DFT results

HSE predicts that sodium stannate [C2/c, no. 15] has a computed minimum direct energy gap of 4.43 eV and a computed energy gap including spin-orbit interaction of 4.39 eV. In the lab, it shows a band gap of 4.2 eV (powder, diffuse reflectance at room temperature).
HSE predicts that C3In2N6 [P321, no. 150] has a computed minimum direct energy gap of 2.89 eV and a computed energy gap including spin-orbit interaction of 2.87 eV.
HSE gives Ga2GeSe2 [P3m1, no. 156] a computed minimum direct energy gap of 1.15 eV and a computed energy gap including spin-orbit interaction of 1.04 eV.
r²SCAN gives Ge6O8Si [F-43m, no. 216] a computed minimum direct energy gap of 2.98 eV.
HSE predicts that La3YSe6 [Ia-3] has a computed minimum direct energy gap of 2.76 eV and a computed energy gap including spin-orbit interaction of 2.65 eV.
HSE predicts that Bi3Ga3In2O12 [Ia-3d, no. 230] has a computed minimum direct energy gap of 4.53 eV.
HSE gives aluminum tantalate [P-42_1m, no. 113] a computed minimum direct energy gap of 4.37 eV.
HSE gives Ge3O8Si [P3_221, no. 154] a computed minimum direct energy gap of 5.89 eV, a D_calc of 3.76 g/cm³ and a ΔE vs. competing phases of 17 meV atom⁻¹.
HSE predicts that MgGeP2 [Pna21] has a computed minimum direct energy gap of 2.38 eV. In the lab, MgGeP2 (sphalerite, F-43m) shows a band gap of 2.0 eV.
HSE gives Li2SrO2 [P-3m1] a computed minimum direct energy gap of 6.00 eV.
HSE predicts that Na2YF5 [Cmcm] has a computed minimum direct energy gap of 8.67 eV and a computed energy gap including spin-orbit interaction of 8.62 eV.
HSE predicts that HfZrI8 [P2/c] has a computed minimum direct energy gap of 2.82 eV and a computed energy gap including spin-orbit interaction of 2.47 eV.
HSE gives chalcopyrite MgSiAs2 [I-42d] a computed minimum direct energy gap of 1.81 eV and a computed energy gap including spin-orbit interaction of 1.76 eV. When it is measured, the band gap is 1.83 eV.
r²SCANh gives BiSe4Sr4Y [I4/m, no. 87] a computed minimum direct energy gap of 1.87 eV, a computed energy gap including spin-orbit interaction of 1.33 eV, a D_calc of 5.15 g/cm³ and a ΔE vs. competing phases of 60 meV atom⁻¹.
HSE gives Ni2In2O7 [P-1] a computed minimum direct energy gap of 1.25 eV.
r²SCAN gives AlLu3S6 [Ia-3, no. 206] a computed minimum direct energy gap of 1.39 eV.
HSE gives Cl5Pu [C2/c, no. 15] a computed minimum direct energy gap of 2.03 eV and a computed energy gap including spin-orbit interaction of 2.03 eV.
HSE predicts that BeBr6Pt [Ibam, no. 72] has a computed minimum direct energy gap of 2.15 eV and a computed energy gap including spin-orbit interaction of 2.03 eV.
HSE gives Ba5O9Sn2 [I4/mmm, no. 139] a computed minimum direct energy gap of 4.14 eV.
HSE predicts that Ag2S4SiZn [I-4, no. 82] has a computed minimum direct energy gap of 3.02 eV. As measured, Ag2S4SiZn (monoclinic, Pc) has a band gap of 3.28 eV (direct).
HSE gives Ca2O3Sr [C2/m, no. 12] a computed minimum direct energy gap of 5.34 eV and a computed energy gap including spin-orbit interaction of 5.06 eV.
HSE gives BaCe2O4 [Pnma, no. 62] a computed minimum direct energy gap of 2.00 eV.
HSE predicts that orthorhombic cesium molybdate has a computed minimum direct energy gap of 6.19 eV and a computed energy gap including spin-orbit interaction of 6.17 eV.
HSE gives Ba2CeN6Ti2Y [P-1, no. 2] a computed minimum direct energy gap of 2.04 eV and a computed energy gap including spin-orbit interaction of 1.98 eV.
HSE predicts that Cr3O8Si2 [Cmce, no. 64] has a computed minimum direct energy gap of 1.83 eV, a D_calc of 4.40 g/cm³ and a ΔE vs. competing phases of 122 meV atom⁻¹.
HSE06+D3 predicts that W3Se4S2 [Cmcm] has a computed minimum direct energy gap of 1.83 eV, a computed energy gap including spin-orbit interaction of 1.05 eV, a D_calc of 9.42 g/cm³ and a ΔE vs. competing phases of 1 meV atom⁻¹.
HSE predicts that AsBiO3 [P2_12_12_1, no. 19] has a computed minimum direct energy gap of 3.70 eV and a computed energy gap including spin-orbit interaction of 2.81 eV.
HSE predicts that BaF7V [Pa-3, no. 205] has a computed minimum direct energy gap of 4.55 eV.
HSE predicts that Be10C4MgN2 [R-3m, no. 166] has a computed minimum direct energy gap of 4.55 eV.
r²SCAN gives HfZrO4 [I-4m2] a computed minimum direct energy gap of 4.85 eV.
HSE gives HfO6Rb2Sc2 [P6_3/mcm, no. 193] a computed minimum direct energy gap of 5.68 eV.
HSE predicts that F2O4SeSn [P4/n, no. 85] has a computed minimum direct energy gap of 5.60 eV and a computed energy gap including spin-orbit interaction of 5.44 eV.